DFT results

At the LDA (VWN)+SOC level, Y₂NiMg (P4/mmm) (lattice fixed to that of Y₂NiZn) shows a density of states within about 0.2 eV of the Fermi level of 0.697 states/eV per atom.

At the vdW-DF2 level, Rb₂PdF₆ (P3̄m1) shows an elastic constant C33 of 41.45 GPa, an elastic constant C44 of 9.32 GPa, a Poisson's ratio (Hill average) of 0.314, a longitudinal speed of sound in a polycrystal of 3.339 km/s, a transverse speed of sound in a polycrystal of 1.738 km/s and an elastic Debye temperature of 224.5 K.

At the hybrid DFT (HSE06) level, SrBe₂P₂ (I4/mmm) shows a theoretical smallest direct gap of 1.487 eV.

At the r2SCAN+SOC level, PtZn (P4/nmm) shows a density of states within about 0.2 eV of the Fermi level of 0.380 states/eV per atom and a mean Fermi velocity of 6.433 10⁵ m/s.

According to vdW-DF, SbSeCl (R3m) has a theoretical smallest direct gap of 1.148 eV.

At the DFT (r2SCAN) level, Mg₂ScSn (P4/mmm) (under an applied pressure of 6 GPa) shows a lattice constant a of 4.247 Å, a lattice constant c of 4.422 Å, a density of 4.420 g/cm³, a mean distance to the nearest neighbour of 3.003 Å, a shortest distance from Mg to its first shell of neighbours of 3.003 Å and a longest distance from Mg to its first shell of neighbours of 3.065 Å.

At the DFT-PBEsol level, chalcopyrite CdGeP2 (I-42d) (-1% biaxial strain in the (110) plane) shows a volume of 22 Å³ per atom. Experiment gives unstrained CdGeP2 (I-42d) a volume of 22.15 Å³/atom (diffraction).

According to DFT-PBEsol, YGaN₂ (P2/m) (remark: doubtful) has a mean electronic relative permittivity of 9.916 and a long-wavelength refractive index (mean over directions) of 3.149.